Formula & Space group & System & Functional & Remark & Result & experiment \\
\hline
CuRh & Pm-3m & - & PET-OMat-S (machine-learned potential) & - & G_Hill 35.86 GPa; E_Hill 100.6 GPa; ΔE relative to Pmma 41.42 meV/atom; ν_VRH 0.403 & - \\
GeSi2 & I-4m2 & - & DFT (PBE) & - & theoretical energy band gap 0.6 eV & - \\
InN5Sc4 & I4/m & -1.6% equibiaxial strain in (100) & DFT (PBE) & - & mean biaxial stress (tension positive) -6.761 GPa & - \\
Al2As2In3Sb3 & Imm2 & -1.5% equibiaxial strain in (001) & DFT (PBE) & - & maximum first-shell bond length around arsenic 2.690 Å; strain perpendicular to the (001) plane 1.555 % & - \\
Hf3O10Sr4 & I4/mmm & - & DFT (PBE) & - & bulk elastic modulus 140 GPa & - \\
AlInP2 & P3m1 & +2% equibiaxial strain in (11-20) & DFT (PBE) & - & theoretical energy band gap 1.3 eV & In0.5Al0.5P (zincblende random alloy, F-43m): smallest direct gap 2.6 eV (film, low-temperature optical absorption) \\
V2S5 & I4/mmm & at 1.5 GPa & DFT-LDA & - & density of electronic states g(E) within roughly 0.2 eV on either side of the Fermi level 0.661 states/eV per atom & - \\
CN3Nb2Ta2 & P-6m2 & - & PET-OMAD-S (machine-learned potential) & - & mean atomic volume 11 Å³/atom & - \\
Ba2O9PbSn3 & P4/mmm & at a pressure of 2.5 GPa & DFT (PBE) & - & mean atomic volume 14 Å³/atom & - \\
In2Ga2P3Sb & Cmm2 & Ima2 order & PBE0 & - & theoretical energy band gap 1.5 eV & - \\
CoFePt & P3m1 & - & DFT (PBEsol) & - & mean atomic volume 13 Å³/atom & - \\
GaInO4Zn & R3m & at the lattice parameters of GaCdInO4 & SevenNet-0 (machine-learned potential) & without LO-TO splitting & highest-frequency Γ mode without LO–TO splitting 506 cm⁻¹ & - \\
AlInO3 & Cm & - & HSE06@PBE & - & theoretical minimum direct band gap 3.487 eV & - \\
Ge4Si3Sn & Amm2 & - & PET-OMAD-S (machine-learned potential) & - & mean atomic volume 23 Å³/atom & - \\
CN3Ti4 & R-3m & +3% equibiaxial strain in (0001) & CHGNet 0.3.0 (machine-learned potential) & - & strain energy per atom 16.90 meV/atom; mean biaxial stress (tension positive) 9.260 GPa & - \\
CdPbS4Sn2 & C2/m & - & DFT (PBEsol) & - & mean atomic volume 23 Å³/atom & - \\
NiPt & R-3m & -1% equibiaxial strain in (0001) & DFT-LDA & - & net magnetization 0.5 μB/atom & unstrained NiPt (disordered, Fm-3m): saturation moment per atom 0.25 μB (disordered, vibrating sample magnetometer) \\
MoSTe & - & 2D sheet & DFT (PBE) & doubtful & ionization energy 4.4 eV & - \\
As2GeSTe3 & Imm2 & - & SevenNet-0 (machine-learned potential) & doubtful: it relaxed to a cell whose proportions differ from the given one's by over 8% & mean atomic volume 27 Å³/atom & - \\
Cd2SeTe & R3m & - & PET-MAD-S 1.6+D3(BJ) (machine-learned potential) & - & formation enthalpy -0.6 eV/atom & - \\
rock-salt hafnium nitride & - & -1.6% equibiaxial strain in (001) & PET-OMat-S (machine-learned potential) & - & softest optical mode frequency at q = 0 (negative if unstable) 457.8 cm⁻¹ & - \\
AuCoSn8 & C222 & - & DFT (PBEsol) & - & mean atomic volume 23 Å³/atom & - \\
rock-salt indium nitride & - & - & MACE-MPA-0 (machine-learned potential) & - & mean atomic volume 13 Å³/atom & InN (P63mc): volume 15.39 Å³/atom (diffraction) \\
K5Cl4I & P4/mmm & - & DFT (PBE) & without LO-TO splitting & highest-frequency Γ mode without LO–TO splitting 183 cm⁻¹ & - \\
Co2Fe3MnPt2 & Pmmm & - & PET-OMat-S (machine-learned potential) & - & bulk elastic modulus 118 GPa & - \\
TeSe3 & P4/mmm & -0.8% uniaxial strain along [001] & PET-OMAD-S (machine-learned potential) & - & softest optical mode frequency at q = 0 (negative if unstable) 66.18 cm⁻¹ & - \\
BiCa2NbO6 & I4/m & at the lattice parameters of Sr2BiNbO6 & DFT (PBE) & - & harmonic mean of the directional hole effective masses 0.452 m0 & - \\
BaO6SrZr2 & P4/mmm & - & PET-OMat-S (machine-learned potential) & - & mean atomic volume 15 Å³/atom & - \\
NiPtSi & Amm2 & - & DFT (PBEsol) & - & mean atomic volume 13 Å³/atom & - \\
AlB2Sb3 & C222_1 & - & r2SCAN meta-GGA & - & bulk elastic modulus 81 GPa & - \\
delta-AuSn & - & +2% [1-100] uniaxial strain, lateral dimensions fixed & MS2 & - & theoretical energy band gap 0.0 eV & unstrained AuSn (B8_1, P63/mmc): band gap 0 eV (a metal, no gap) \\
calcium carbonate & Pnma & +1% equibiaxial strain in (010) & DFT (PBE) & - & length of lattice vector a 6.735 Å; b 8.461 Å; c-axis length 4.588 Å; calculated density 2.543 g/cm^3; mean NN distance 1.515 Å; shortest C–neighbor distance in the first coordination shell 1.294 Å & CaCO3 (Pnma): a = 5.74, b = 4.961, c = 7.967 Å (diffraction, on the paper's own axes); unstrained CaCO3 (aragonite, Pnma): density 2.9 g/cm³ \\